Simulation summary

## Sr2AgCoN2 (Pmmm, #47)
DFT (r2SCAN) results
volume per atom: 18 Å^3/atom

## AgMg2InTe4 (I-42m, #121)
r2SCAN+rVV10 results
volume per atom: 34 Å^3/atom

## FeRh4Ga3 (P4/mmm, #123)
DFT (r2SCAN) results
volume per atom: 13 Å^3/atom

## Ca2HoBiMn4O12 (Pm, #6)
DFT (r2SCAN) results
volume per atom: 11 Å^3/atom

## CsBa2Bi2O7 (I4/mmm, #139)
DFT (r2SCAN) results
volume per atom: 18 Å^3/atom

## B2 ScZn (Pm-3m, #221)
DFT (r2SCAN) results
volume per atom: 18 Å^3/atom
observed: volume = 18.80 Å³/atom (diffraction)

## Mg2WN3 (C2/c)
DFT (r2SCAN) results
volume per atom: 12 Å^3/atom

## Sr2AgAl3 (Cm, #8)
DFT (r2SCAN) results
volume per atom: 25 Å^3/atom